Computed values

With r2SCAN, we obtain for Ba₂AgAuP₂ in P-6m2 (on the lattice of Ba2AgAuAs2) an electronic density of states near the Fermi level (within about 0.2 eV) of 0.023 states/eV per atom.
With AM05, we obtain for V₂Pt₃ in I4/mmm an electronic density of states near the Fermi level (within about 0.2 eV) of 0.667 states/eV per atom.
With SOGGA, we obtain for HfAgNiAl in P6₃mc an electronic density of states near the Fermi level (within about 0.2 eV) of 0.574 states/eV per atom.
Calculations on Nb2CuCS2 in P3m1 with r2SCAN yield an electronic density of states near the Fermi level (within about 0.2 eV) of 0.247 states/eV per atom.
With optB86b-vdW, we obtain for Zr2TiAu in P4/mmm (-0.8% biaxial strain in the (100) plane) an electronic density of states near the Fermi level (within about 0.2 eV) of 0.861 states/eV per atom and a Fermi velocity averaged over the Fermi surface of 2.774 10⁵ m/s.
Calculations on MgTiPtCu in F-43m with HSE06 yield an electronic density of states near the Fermi level (within about 0.2 eV) of 0.606 states/eV per atom, a Fermi velocity averaged over the Fermi surface of 4.126 10⁵ m/s, a modulus of rigidity (Hill average) of 52.53 GPa, an isotropic Young's modulus in the Voigt–Reuss–Hill (VRH) scheme of 140.1 GPa, an elastic stiffness constant C11 of 175.1 GPa and an elastic stiffness constant C12 of 122.2 GPa.
Calculations on BaAuAgGe2 in I-4m2 with LDA yield an electronic density of states near the Fermi level (within about 0.2 eV) of 0.364 states/eV per atom.
With r2SCAN, we obtain for LaCoBN in P4/nmm an electronic density of states near the Fermi level (within about 0.2 eV) of 0.213 states/eV per atom, a modulus of rigidity (Hill average) of 79.13 GPa, an isotropic Young's modulus in the Voigt–Reuss–Hill (VRH) scheme of 205.9 GPa, an elastic stiffness constant C11 of 260.1 GPa, an elastic stiffness constant C12 of 140.9 GPa and an elastic stiffness constant C13 of 118.3 GPa.
With r2SCAN, we obtain for NbGe₂ in P6₂22 (remark: doubtful: the average over energy may be far from the value at the Fermi level itself, and can even change the other way) an electronic density of states near the Fermi level (within about 0.2 eV) of 0.383 states/eV per atom.
With r2SCAN, we obtain for ZrIr₂Zn in P4/mmm an electronic density of states near the Fermi level (within about 0.2 eV) of 0.218 states/eV per atom, an intraband plasma frequency ωp (isotropic average) of 4.071 eV, a bare in-plane plasma frequency ωp,ab of 3.819 eV, a c-axis unscreened plasma energy of 4.532 eV, a directionally averaged resistivity–mean free path product of 21.47 10⁻¹⁶ Ω m² and a (ρλ)_ab of 24.48 10⁻¹⁶ Ω m².
Calculations on Zr2CO in R-3m (+1% uniaxial strain along [0001]) with LDA yield an electronic density of states near the Fermi level (within about 0.2 eV) of 0.302 states/eV per atom, a Fermi velocity averaged over the Fermi surface of 6.451 10⁵ m/s, an E_strained − E_unstrained of 0.896 meV/atom and an applied uniaxial stress (σ > 0 for tension) of 2.488 GPa.
Calculations on NiAuSn in I4/mmm (+1.5% uniaxial strain along [100], other dimensions held) with r2SCAN yield an electronic density of states near the Fermi level (within about 0.2 eV) of 0.654 states/eV per atom, an E_strained − E_unstrained of 2.015 meV/atom and an applied uniaxial stress (σ > 0 for tension) of 2.331 GPa.
With HSE06, we obtain for ScTiAl₆ in P-6m2 an electronic density of states near the Fermi level (within about 0.2 eV) of 0.290 states/eV per atom.
Calculations on hexagonal MnCoGe in P6₃/mmc with HSE06 yield an electronic density of states near the Fermi level (within about 0.2 eV) of 0.309 states/eV per atom, a DOS spin polarization near EF of -20.71 % and a maximum local spin moment of 3.973 μB. In experiments on it, the ordered moment is 2.4 μB (hexagonal Ni2In-type, for Mn, NMR).
With revTPSS, we obtain for CrB-type MoB (+0.8% biaxial strain in the (001) plane) an electronic density of states near the Fermi level (within about 0.2 eV) of 0.469 states/eV per atom and a Fermi velocity averaged over the Fermi surface of 5.727 10⁵ m/s.
Calculations on Y2NBi in P4/nmm with rMS-RPBEl yield an electronic density of states near the Fermi level (within about 0.2 eV) of 0.084 states/eV per atom.
With PBEsol, we obtain for WRh₂Al in P4/mmm (remark: doubtful: the average over energy may be far from the value at the Fermi level itself, and can even change the other way) an electronic density of states near the Fermi level (within about 0.2 eV) of 0.305 states/eV per atom and a Fermi velocity averaged over the Fermi surface of 6.076 10⁵ m/s.
With PBEsol, we obtain for SrMgRh₂N₂ in P4/mmm an electronic density of states near the Fermi level (within about 0.2 eV) of 0.465 states/eV per atom.
With r2SCAN+SOC, we obtain for Ti₂ZrZn₃ in P4/mmm (on the lattice of Ti2NbZn3) an electronic density of states near the Fermi level (within about 0.2 eV) of 0.859 states/eV per atom.
Calculations on AuSO₄ in I-4 with r2SCAN yield an electronic density of states near the Fermi level (within about 0.2 eV) of 0.678 states/eV per atom.
With HSEsol+SOC, we obtain for AlHf₄N₄ in I4/m (at 8 GPa) an electronic density of states near the Fermi level (within about 0.2 eV) of 0.338 states/eV per atom.
Calculations on V₂MoRh in Fm-3m with HSE06 yield an electronic density of states near the Fermi level (within about 0.2 eV) of 0.911 states/eV per atom, a modulus of rigidity (Hill average) of 111.2 GPa, an isotropic Young's modulus in the Voigt–Reuss–Hill (VRH) scheme of 291.7 GPa, an elastic stiffness constant C11 of 435.8 GPa, an elastic stiffness constant C12 of 169.8 GPa and an elastic stiffness constant C44 of 98.62 GPa.
Calculations on BaPt₂Ni in R-3m with r2SCAN+rVV10+SOC yield an electronic density of states near the Fermi level (within about 0.2 eV) of 0.674 states/eV per atom and a Fermi velocity averaged over the Fermi surface of 4.288 10⁵ m/s.
With r2SCAN, we obtain for YZn₂Al₃ in P6/mmm an electronic density of states near the Fermi level (within about 0.2 eV) of 0.382 states/eV per atom, an intraband plasma frequency ωp (isotropic average) of 5.817 eV, a bare in-plane plasma frequency ωp,ab of 5.676 eV, a c-axis unscreened plasma energy of 6.091 eV, a directionally averaged resistivity–mean free path product of 11.30 10⁻¹⁶ Ω m² and a (ρλ)_ab of 12.09 10⁻¹⁶ Ω m².
Calculations on TiCoGe in P-62m (-3.6% uniaxial strain along [11-20], other dimensions held) with r2SCAN+rVV10 yield an electronic density of states near the Fermi level (within about 0.2 eV) of 0.593 states/eV per atom, a DOS spin polarization near EF of 20.39 %, a maximum local spin moment of 0.569 μB, an E_strained − E_unstrained of 16.76 meV/atom and an applied uniaxial stress (σ > 0 for tension) of -11.58 GPa.
Calculations on VCrNi8 in P4/m (-2.4% biaxial strain in the (001) plane) with HSE06 yield an electronic density of states near the Fermi level (within about 0.2 eV) of 0.630 states/eV per atom, an E_strained − E_unstrained of 8.912 meV/atom and an average in-plane normal stress (+ tensile, − compressive) of -5.851 GPa.
Calculations on Nb₂AuC in R-3m (+1.5% biaxial strain in the (10-10) plane, other dimensions held) with LDA yield an electronic density of states near the Fermi level (within about 0.2 eV) of 0.487 states/eV per atom, a Fermi velocity averaged over the Fermi surface of 4.823 10⁵ m/s, an E_strained − E_unstrained of 10.43 meV/atom and an average in-plane normal stress (+ tensile, − compressive) of 7.456 GPa.
With PBEsol, we obtain for Co3In2Ge2 in Immm an electronic density of states near the Fermi level (within about 0.2 eV) of 0.593 states/eV per atom.
Calculations on BaLaPd₂P₂ in P-3m1 (at 6 GPa) with r2SCAN+SOC yield an electronic density of states near the Fermi level (within about 0.2 eV) of 0.245 states/eV per atom.
With GFN1-xTB (tight binding), we obtain for AlB₃P₂As₂ in P3m1 (-2% biaxial strain in the (0001) plane) an electronic density of states near the Fermi level (within about 0.2 eV) of 0.107 states/eV per atom, an E_strained − E_unstrained of 10.85 meV/atom and an average in-plane normal stress (+ tensile, − compressive) of -5.664 GPa.
Calculations on InBNAs in R3m with LDA yield an electronic density of states near the Fermi level (within about 0.2 eV) of 0.174 states/eV per atom.
With HSE06, we obtain for Sc₄InSnC₂ in P-6m2 an electronic density of states near the Fermi level (within about 0.2 eV) of 0.202 states/eV per atom.